Computed values

crystal, space group, system, theory, remark, result, lab value
monoclinic Si6C5Ge, #8, under biaxial strain of -1.5% in the (010) plane, GGA-PBEsol, doubtful, E(ε) − E(0) 8.234 meV per atom, -
trigonal Al3As2Sb, #156, -, PET-OMat-S (machine-learned potential), -, bulk modulus K 59 GPa, -
InI (indium iodide), -, sheet, TPSS, -, CBM depth below vacuum 2.56 eV, -
MoS2, -, "sheet, +1% uniaxial strain along a shortest lattice vector", r²SCAN, -, CBM depth below vacuum 4.51 eV, -
rhombohedral Sr2NF, #166, -, optB88-vdW, -, bulk modulus K 63 GPa, -
wurtzite GaN, #186, "(10-10) biaxial strain, ε∥ = +2.4%, ε⊥ = 0", HSE06@PBE, -, theoretical Eg (direct) 2.442 eV, "unstrained GaN (2H, P63mc): band gap = 3.4 eV"
monoclinic Cr3Se4, -, +2% strain applied along the [010] axis, MACE-MPA-0 (machine-learned potential), -, atomic volume 20.4 Å³/atom, -
orthorhombic Gd3CeO4 (gadolinium cerium oxide), #38, at a pressure of 5 GPa, SevenNet-0 (machine-learned potential), -, atomic volume 18.6 Å³/atom, -
rhombohedral ordered LiCd0.5Zn0.5P, #160, -4.5% strain applied along the [1-100] axis, GGA-PBE, -, strain averaged over the two transverse directions 0.997 %, -
monoclinic MnCl2 (manganese chloride), #12, -, revPBE, -, maximum spin magnetic moment on a single atom 4.501 μ_B, -
In6P5As, Cm, +1% uniaxial strain along [001], PET-MAD-S 1.6 (machine-learned potential), -, atomic volume 26.3 Å³/atom, -
PdNiGe2, Pmn21, "+3% uniaxial strain along [010], other dimensions held", GGA-PBE, -, avg. NN distance rNN 2.457 Å; shortest Ni–X distance (X in the first shell) 2.458 Å; longest Ni–X distance (X = first-shell neighbor) 3.071 Å, -
CdZn6O7, R3m, on the lattice of MgZn6O7, GGA-PBEsol, doubtful: the gap is so narrow that the bands may be crossed or inverted, theoretical bandgap energy 0.12 eV, -
trigonal BaCd2Sb2 (barium cadmium antimonide), #164, -, GGA-PBE, -, mass density 6.039 g/cc; avg. NN distance rNN 3.052 Å; lattice parameter along the a axis 4.862 Å; c 8.136 Å; average Sb-site bond length (4 nearest neighbors) 2.954 Å, "a = 4.77, c = 8.08 Å (single crystal, single-crystal X-ray diffraction)"
cubic MoAg intermetallic, #221, -, GGA-PBE, without LO-TO splitting, maximum zone-center phonon frequency (no LO-TO splitting) 169 1/cm, -
monoclinic La4PdNiO8 (lanthanum palladium nickel oxide), #12, -, MACE-MPA-0 (machine-learned potential), not the ground state, atomic volume 15.1 Å³/atom, -
hexagonal BaIn2P2 (barium indium phosphide), #194, -, PET-MAD-S 1.6 (machine-learned potential), -, bulk modulus K 52 GPa, -
rhombohedral AgCrS2 (silver chromium sulfide), #160, -1.5% strain applied along the [1-100] axis, GGA-PBEsol, doubtful, effective mass of electrons 0.64 m₀, -
rhombohedral MoCoAl4 intermetallic, #166, -, GGA-PBEsol, -, average DOS within approximately ±0.2 eV of the Fermi level 0.570 states/eV per atom, -
HgCd3S2Se2, P3m1, +2% biaxial strain in the (0001) plane, GGA-PBEsol, without LO-TO splitting, maximum zone-center phonon frequency (no LO-TO splitting) 276 1/cm, -
monoclinic KLaPdO3 (potassium lanthanum palladium oxide), #12, under biaxial strain of +1.6% in the (010) plane, GGA-PBE, doubtful, harmonic average of the effective mass of holes over crystal directions 3.256 m₀, -
trigonal ordered Hf0.5Ti0.5S2, #164, under biaxial strain of -2% in the (0001) plane, PBE+D3(BJ), -, atomic volume 19.3 Å³/atom, -
tetragonal YOCl, #129, -, r²SCAN, without LO-TO splitting, maximum zone-center phonon frequency (no LO-TO splitting) 524 1/cm, -
tetragonal Bi2Te (bismuth telluride), #129, -, SCAN, -, average DOS within approximately ±0.2 eV of the Fermi level 0.582 states/eV per atom, -